| Crystal | Symmetry | Case | Theory | Result | measured |
|---|---|---|---|---|---|
| wurtzite zinc telluride | - | - | DFT (LDA) | elastic constant C33 111.2 GPa; elastic constant C44 20.80 GPa; Voigt-Reuss-Hill Poisson ratio ν_VRH 0.304; isotropic aggregate VP 3.905 km/s; transverse acoustic velocity vT in polycrystalline form 2.073 km/s; Debye temperature ΘD from the average sound velocity 229.9 K | ZnTe (F-43m): Poisson's ratio = 0.3 (isotropic average of measured elastic constants), longitudinal speed of sound = 3.8 km/s (298 K), Debye temperature = 223 K |
| fcc hafnium metal | - | - | DFT-PBE | electronic density of states near the Fermi level (within about 0.2 eV) 1.495 states/eV per atom; average vF 4.436 10⁵ m/s; orientationally averaged unscreened plasma frequency 6.135 eV; mean ρ0 × λ over crystal directions 6.365 10⁻¹⁶ Ω m² | - |
| cadmoselite (cadmium(II) selenide) | - | -2% (0001) biaxial strain | PET-OMat-S (machine-learned potential) | ΔE vs. the undeformed cell 6.010 meV per atom; average of the two in-plane principal stresses (tension taken as positive) -1.594 GPa | - |
| α-ditantalum carbide | P-3m1 | at a pressure of 6 GPa | DFT-r2SCAN | ρ × λ parallel to the c axis 19.38 10⁻¹⁶ Ω m² | - |
| SrMg2N2 | P-3m1 | - | DFT-PBE | directional harmonic mean hole mass ⟨1/mh*⟩⁻¹ 0.491 m_e | - |
| SbGaP2 | R3m | - | PET-OMat-S (machine-learned potential) | formation energy from the elements 0.00 eV atom⁻¹ | - |
| K4ICl3 | Pm-3m | - | PET-OMAD-S (machine-learned potential) | bulk modulus 16 GPa | - |
| CdS | P63/mmc | - | DFT-HSE06 | calculated electronic band gap 1.44 eV | CdS (hexagonal (wurtzite), P63mc): band gap = 2.44 eV (powder, UV-Vis diffuse reflectance) |